Computed values

## SrCuSn2Si (strontium copper tin silicide) (I4mm)
HSE12s results
N(E) within ~0.2 eV of E_F: 0.211 states/eV per atom

## Co4HfNbSi4 (cobalt hafnium niobium silicide) (Cmmm), uniaxial strain ∥ [100]: +0.8%
HSE12s results
N(E) within ~0.2 eV of E_F: 0.301 states/eV per atom
strain energy: 1.007 meV per atom
σ_uniaxial (tensile > 0): 3.078 GPa

## Ru-Cu-Zn-Cd compound Ru2Cu2Zn3Cd (Fmmm), (001)-plane biaxial strain: +1%
r²SCAN results
N(E) within ~0.2 eV of E_F: 0.393 states/eV per atom
strain energy: 2.311 meV per atom
⟨σ_∥⟩ (tension positive): 2.537 GPa

## Sr2AuO4 (strontium gold oxide) (I4/mmm), keeping the Sr2CuO4 lattice
PBEsol results
N(E) within ~0.2 eV of E_F: 0.087 states/eV per atom

## Ti-Mn compound Ti3Mn (Immm)
PBEsol results
N(E) within ~0.2 eV of E_F: 0.940 states/eV per atom
mean magnitude of the group velocity on the Fermi surface: 2.720 10⁵ m/s
Voigt–Reuss–Hill shear modulus: 67.35 GPa
Hill-averaged Young's modulus: 174.9 GPa
Poisson's ratio (Voigt–Reuss–Hill average): 0.298
longitudinal sound speed in the polycrystalline material: 6.464 km s⁻¹

## MoHfS3Te (P3m1)
HSE06+D3(BJ) results
N(E) within ~0.2 eV of E_F: 0.455 states/eV per atom

## L10 PtCo (P4/mmm), uniaxially strained by +2% along [001], zero transverse strain
HSE06 results
N(E) within ~0.2 eV of E_F: 0.403 states/eV per atom
spin polarization ratio near the Fermi energy: -44.12 %
max. atomic spin moment m_s: 2.370 μ_B
experiment: PtCo (P4/mmm): ordered moment = 1.7 μB (for Co, on a powder)

## In3SbSe2 (I4/mmm), uniaxial strain ∥ [110]: +0.8%
r²SCAN results
N(E) within ~0.2 eV of E_F: 0.297 states/eV per atom
strain energy: 0.342 meV per atom
σ_uniaxial (tensile > 0): 0.527 GPa

## Y-Ag-Ga compound Y2Ag2Ga (Cmmm), keeping the Y2Cu2Ga lattice
HSE06 results
N(E) within ~0.2 eV of E_F: 0.453 states/eV per atom

## HfTaGaC (P-3m1)
r2SCAN+SOC results
N(E) within ~0.2 eV of E_F: 0.287 states/eV per atom

## ScFeO3 (scandium iron oxide) (Amm2)
BLYP results
remark: not the ground state
N(E) within ~0.2 eV of E_F: 0.337 states/eV per atom
spin polarization ratio near the Fermi energy: -40.02 %
max. atomic spin moment m_s: 3.760 μ_B
experiment: ScFeO3 (R3c): ordered moment = 3.71 μB (for Fe, roughly, at 5 K)

## Ni-Mn compound NiMn (R-3m)
r2SCAN+rVV10 results
N(E) within ~0.2 eV of E_F: 1.107 states/eV per atom
mean magnitude of the group velocity on the Fermi surface: 2.337 10⁵ m/s
spin polarization ratio near the Fermi energy: -21.06 %
max. atomic spin moment m_s: 3.317 μ_B

## Nb-Mo-Cu-Al compound Nb3Mo3CuAl (R3)
BEEF-vdW results
N(E) within ~0.2 eV of E_F: 1.139 states/eV per atom

## Sr-Ca-Pd-Ga compound SrCaPdGa (Amm2)
PBEsol results
N(E) within ~0.2 eV of E_F: 0.623 states/eV per atom
mean magnitude of the group velocity on the Fermi surface: 4.396 10⁵ m/s
Voigt–Reuss–Hill shear modulus: 16.80 GPa
Hill-averaged Young's modulus: 43.43 GPa
ħω_p (directional average): 3.950 eV
ρ × λ (directional average): 17.33 10⁻¹⁶ Ω m²

## CoSi2 (I4/mcm), at 6 GPa
optB88-vdW results
N(E) within ~0.2 eV of E_F: 0.339 states/eV per atom

## Nb (Im-3m), under biaxial strain of +2% in the (001) plane, other dimensions fixed
MS2 results
N(E) within ~0.2 eV of E_F: 1.633 states/eV per atom
mean magnitude of the group velocity on the Fermi surface: 5.198 10⁵ m/s

## InAuSb2 (indium gold antimonide) (P-4m2)
LDA results
N(E) within ~0.2 eV of E_F: 0.475 states/eV per atom

## W-Nb compound W4Nb3 (R3m)
HSE06 results
N(E) within ~0.2 eV of E_F: 0.457 states/eV per atom

## Nb-V-W compound NbVW2 (Fm-3m)
HSE06 results
N(E) within ~0.2 eV of E_F: 0.670 states/eV per atom
mean magnitude of the group velocity on the Fermi surface: 6.685 10⁵ m/s

## V-W compound VW3 (P4/mmm)
PBEsol results
N(E) within ~0.2 eV of E_F: 0.388 states/eV per atom
mean magnitude of the group velocity on the Fermi surface: 7.207 10⁵ m/s
Voigt–Reuss–Hill shear modulus: 133.3 GPa
Hill-averaged Young's modulus: 347.6 GPa
ħω_p (directional average): 6.726 eV
ab-plane unscreened plasma frequency: 6.662 eV

## AlB2-type HfB2 (P6/mmm), uniaxial strain ∥ [1-100]: +2%
HSE06 results
N(E) within ~0.2 eV of E_F: 0.090 states/eV per atom
strain energy: 7.111 meV per atom
σ_uniaxial (tensile > 0): 11.44 GPa

## Ni2Sr2OSe2F2 (I4/mmm), at 12 GPa
PBEsol results
N(E) within ~0.2 eV of E_F: 0.471 states/eV per atom

## SnHf2S4TeSe (Cm), strained +3.38% in shear between [100] and [010]
BEEF-vdW results
N(E) within ~0.2 eV of E_F: 0.226 states/eV per atom
strain energy: 0.754 meV per atom
shear stress component: 0.259 GPa

## La-Pd-Zn-Al compound LaPdZn2Al (Imm2)
HSEsol results
N(E) within ~0.2 eV of E_F: 0.579 states/eV per atom
Voigt–Reuss–Hill shear modulus: 27.45 GPa
Hill-averaged Young's modulus: 74.49 GPa
Poisson's ratio (Voigt–Reuss–Hill average): 0.357
longitudinal sound speed in the polycrystalline material: 4.233 km s⁻¹
polycrystalline shear wave velocity: 1.998 km s⁻¹

## MoTaAlC (molybdenum tantalum aluminum carbide) (P6_3mc)
PBEsol results
N(E) within ~0.2 eV of E_F: 0.414 states/eV per atom
Voigt–Reuss–Hill shear modulus: 131.5 GPa
Hill-averaged Young's modulus: 324.6 GPa
C11: 361.2 GPa
C12: 91.37 GPa
C13: 149.0 GPa

## Nb2CSi (Pmm2)
HSE12+SOC results
N(E) within ~0.2 eV of E_F: 0.187 states/eV per atom
mean magnitude of the group velocity on the Fermi surface: 3.441 10⁵ m/s

## Ti3ZrC2As2 (P3m1), on the lattice of Ti3TaC2As2
r²SCAN results
N(E) within ~0.2 eV of E_F: 0.613 states/eV per atom

## Zn2N (zinc nitride) (Pnnm)
r²SCAN results
N(E) within ~0.2 eV of E_F: 0.346 states/eV per atom

## TiNbAs (titanium niobium arsenide) (P4/nmm)
optB88-vdW results
N(E) within ~0.2 eV of E_F: 0.684 states/eV per atom

## TiSnPtTe6 (titanium tin platinum telluride) (P3m1)
mBEEF results
N(E) within ~0.2 eV of E_F: 0.405 states/eV per atom

## YAlH6 (yttrium aluminum hydride) (R-3m)
LDA results
N(E) within ~0.2 eV of E_F: 0.065 states/eV per atom

## MnK2I5Br (I4mm)
PBEsol results
N(E) within ~0.2 eV of E_F: 0.273 states/eV per atom
spin polarization ratio near the Fermi energy: 22.58 %
max. atomic spin moment m_s: 3.162 μ_B